First-principles data

Q: What does HSE06 hybrid DFT give for the (010) face of As1 Ba1 F1 [C2/m, no. 12] (6.7 Å film)?
A: The IP is 2.86 eV.

Task: estimate the GGA-PBEsol result for Cd6 S1 Se2 Te3 [Cm, no. 8].
Answer: VRH shear modulus G 14.29 GPa, Hill-averaged Young's modulus 38.89 GPa and isotropic Poisson ratio (VRH) 0.360

Task: estimate the PBEsol+DMFT result for the (110) surface of FeSi [Pm-3m] (5.8 Å film).
Answer: max. long-lived d moment (PM state) 0.383 μB, max. d-shell μ_inst 1.721 μB and quasiparticle mass renormalization 1.478

Q: What does r2SCAN meta-GGA give for the Sb(Ge) defect in titanium germanide Ti5Ge3 [P-31m, no. 162] (1 in 18)?
A: The lattice constant a is 7.574 angstrom, the unit-cell edge length c is 5.207 angstrom, the ⟨dNN⟩ (dopant site, 11-fold coordination) is 2.831 angstrom and the ΔV_atom/V_atom is 0.989 %.

Q: What does r2SCAN meta-GGA give for the potassium sodium oxide K5Na3O4 [Imm2, no. 44]?
A: The V/N is 21.5 Å3/atom.

Task: estimate the GGA-PBEsol result for AgCuAl3 [I4mm].
Answer: lowest optical phonon frequency at Γ (imaginary shown as negative) 47.80 cm^-1

Task: estimate the r2SCAN meta-GGA result for the (001) face of titanium tantalum germanide TiTa2Ge6 [C222, no. 21] (6.7 Å film).
Answer: E_surf 1.99 J/m^2

Task: estimate the optB88-vdW result for the neutral Ge(Si) defect (site 5 of 7) in C7 Ge1 Si7 Sn1 [Cm, no. 8] (48-atom cell, from the pure elements) (remark: doubtful: it includes the strain energy of another functional's geometry).
Answer: defect formation enthalpy ΔHf 1.25 eV

Task: estimate the HISS result for a neutral Al vacancy (site 2 of 3) in WAl3 [Pmm2] (32-atom cell).
Answer: average DOS within approximately ±0.4 eV of the Fermi level 0.237 states/eV per atom

Q: What does HSE06 hybrid DFT give for orthorhombic perovskite LaYO3?
A: The calculated largest spacing between adjacent energy levels near the Fermi level is 6.329 eV and the calculated energy of the lowest unoccupied state relative to the highest occupied state is 6.329 eV.

Task: estimate the HSE06 hybrid DFT result for the (100) face of Al1 N1 O2 Zn2 [Cmc21, no. 36] (14.2 Å film).
Answer: IP 6.33 eV

Q: What does r2SCAN meta-GGA give for the (11-20) face of B1 Ga3 N2 P2 [P3m1, no. 156] (8.3 Å film)?
A: The ⟨dNN⟩ is 1.868 angstrom, the height difference between the highest and lowest nuclei in the film is 8.127 angstrom and the shortest interatomic contact is 1.400 angstrom.

Task: estimate the HSE06 hybrid DFT result for the lead tin selenide Pb2SnSe3 [C2/m, no. 12].
Answer: formation energy from the elements -0.54 eV per atom

Q: What does vdW-DF2 give for the Pb(Bi) defect (site 2 of 2) in barium bismuth oxide BaBiO3 [P-1, no. 2] (1 in 6)?
A: The average DOS within approximately ±0.4 eV of the Fermi level is 0.128 states/eV per atom.

When Sr3V2O8 (R-3m) is measured, the band gap is 3.75 eV (powder, UV-vis diffuse reflectance).
Q: What does HSE06 hybrid DFT give for the strontium vanadium oxide Sr3V2O8 [R-3m, no. 166]?
A: The calculated largest spacing between adjacent energy levels near the Fermi level is 5.287 eV and the calculated energy of the lowest unoccupied state relative to the highest occupied state is 5.287 eV.

Q: What does HSE06 hybrid DFT give for the Mg(Al) defect in D0c Pt3Al (25% Mg)?
A: The average DOS within approximately ±0.4 eV of the Fermi level is 0.506 states/eV per atom.

Task: estimate the PBEsol+D3(BJ) result for the (0001) surface of Mg3BN3 [P63/m] (8.9 Å film).
Answer: electron affinity (EA) 2.83 eV

Q: What does r2SCAN meta-GGA give for the P(C) defect (site 2 of 4) in C2 Si3 Sn1 [P3m1, no. 156] (1 in 12)?
A: The substitution energy E_sub is -1.22 eV.

Q: What does r2SCAN meta-GGA give for the Sr-Pt-Al compound SrPtAl2 [R-3m, no. 166]?
A: The formation energy from the elements is -0.80 eV per atom.

Task: estimate the r²SCAN+D3(BJ) result for 1T-HfSe2 [P-3m1].
Answer: V/N 25.1 Å3/atom

Task: estimate the GLLB-SC result for Ca6SeS5 [C2/m].
Answer: hole effective mass (harmonic mean over directions) 0.597 m_e

As measured, Ca2GeO4 (Pnma) has a volume of 14.46 Å³/atom (295 K, diffraction).
Task: estimate the SevenNet-l3i5 (machine-learned potential) result for K2NiF4-type Ca2GeO4 [I4/mmm, no. 139].
Answer: V/N 12.1 Å3/atom

Q: What does HSE06 hybrid DFT give for the As(Ge) defect in strontium cobalt germanide SrCo3Ge2 [P6/mmm, no. 191] (1 in 12)?
A: The average DOS within approximately ±0.4 eV of the Fermi level is 0.334 states/eV per atom.

Task: estimate the GGA-PBEsol result for the Ga(Ge) defect in titanium manganese cobalt germanide TiMnCoGe [F-43m, no. 216] (1 in 8) (remark: doubtful: the moment doesn't fit the electron count, so bands are partly filled on this k-mesh).
Answer: net spin magnetic moment per cell 0.571 μB and highest spin moment of any atom 0.060 μB